As measured, SbF3 (Ama2) has a density of 4.38 g/cm³ (288 to 298 K) and a cohesive energy of 352 kcal/mol, or 3.82 eV per atom (298 K). According to r2SCAN+rVV10, orthorhombic antimony trifluoride (space group Ama2) has a calculated density of 4.78 g/cm³, a decomposition energy (negative if stable) of -79 meV/atom and a cohesive energy per atom of 3.87 eV per atom.

According to r2SCAN+rVV10, orthorhombic Cs₂AuTlGe₄ (space group Pmmn) has a cell volume per atom of 33.9 A^3/atom.

According to DFT (r2SCAN), tetragonal Th₂FeAl₄Ge₂ (space group I4/mmm) has a cell volume per atom of 19.9 A^3/atom.

In experiments on CuAl2O4 (Fd-3m), the volume is 9.40 Å³/atom (diffraction). At the DFT-PBE level, copper aluminate spinel shows a cell volume per atom of 9.7 A^3/atom.

According to r2SCAN+U, LiCrCl2F (space group Pmmm) has a spin polarisation of the current along its most favourable direction of 0.0 %, a maximum altermagnetic splitting ΔE_max of 0.00 eV and an average altermagnetic spin splitting of 0.000 eV.

According to r2SCAN+rVV10, C15 KBi₂ has a net spin moment of 0.00 μ_B/atom.

At the DFT-PBE level, Rb3Eu2H7 (space group I4/mmm) shows a largest local moment of 6.56 Bohr magnetons, a J_s of 0.60 T, a spin polarization ratio at the Fermi energy (absolute value) of 100 % and a FM stabilisation energy against the most favourable competing order of 0.0 meV per magnetic atom.

At the hybrid DFT (HSE06) level, orthorhombic ordered In₀.₂₅Al₀.₇₅As (space group Pmn2₁) shows a computed bandgap of 2.08 eV.